Computed values

K2BeF4 (Pnma) by r2SCAN+rVV10 -> average volume per atom 14 Å3/atom [experiment: volume 14.41 Å³/atom (diffraction)]
Mg3Se2S (No. 36) by DFT-r2SCAN -> average volume per atom 25 Å3/atom
Sc4GaS3 (P63/mmc) by DFT-r2SCAN -> average volume per atom 19 Å3/atom
Sr-Zn-Al compound Sr3Zn3Al (No. 63) by DFT-r2SCAN -> average volume per atom 27 Å3/atom